| formula | space group | case | method | volume per atom [Å³ per atom] | experiment |
|---|---|---|---|---|---|
| calcium titanium lead oxide Ca₂TiPbO₆ | Fm-3m | - | SevenNet-0 (machine-learned potential) | 13.4 | - |
| lutetium fluoride LuF₃ | Pm-3m | - | r2SCAN meta-GGA | 18.6 | - |
| cobalt nickel silicide CoNi₃Si₈ | Cmmm | uniaxial strain ε = +3% along [001] | DFT (PBE) | 13.3 | - |
| La₂S₂Te | I4/mmm | P = 6 GPa | PET-OMat-S (machine-learned potential) | 27.0 | - |
| B2 ScPt | Pm-3m | - | rev-vdW-DF2 | 17.7 | volume 17.45 Å³/atom (diffraction) |
| Co₃Ge₂SiTi₃ | P-62m | ordered P-62m structure with 67% unlike-atom pairs | MACE-MPA-0 (machine-learned potential) | 13.5 | - |
| TaMoN2 | R-3m | - | DFT (PBE) | 10.5 | - |
| Br₂Te | P4₂/mnm | - | r2SCAN+D3(BJ) | 42.3 | - |
| tetragonal WSi2 | I4/mmm | -1.5% biaxial strain in the (100) plane | revPBE | 13.5 | unstrained WSi2 (I4/mmm): volume 13.48 Å³/atom (diffraction) |
| barium zirconium tin oxide Ba₃ZrSn₂O₉ | P-3m1 | - | MACE-MPA-0 (machine-learned potential) | 14.9 | - |
| MgHgO2 | P3m1 | - | PET-OMat-S (machine-learned potential) | 15.0 | - |
| Al₂BGaN₄ | Pm | - | DFT (PBEsol) | 9.5 | - |